First-principles data

CaGd2ThS6 [Pmn21] | DFT-r2SCAN | volume: 22.7 Å³/atom
KTi4Mo2N7 [P-3m1] | DFT-r2SCAN | volume: 10.4 Å³/atom
Sr3Ge7Si5O27 [P1] | DFT-HSE06 | volume: 12.2 Å³/atom
Sc4As2O [I4/mmm] | DFT-r2SCAN | volume: 17.7 Å³/atom
LiCuAl [P3m1] | DFT-r2SCAN | volume: 13.0 Å³/atom
Mn3B [P4_2/n] | DFT-r2SCAN | volume: 10.3 Å³/atom
PbO [P6_3mc] | DFT-r2SCAN | volume: 21.6 Å³/atom; vs lab value: PbO (P4/nmm): volume 19.67 Å³/atom (182 K, diffraction)
BaRuO3 [P321] | DFT-r2SCAN | volume: 14.7 Å³/atom; vs lab value: BaRuO3 (R-3m): volume 13.78 Å³/atom (diffraction)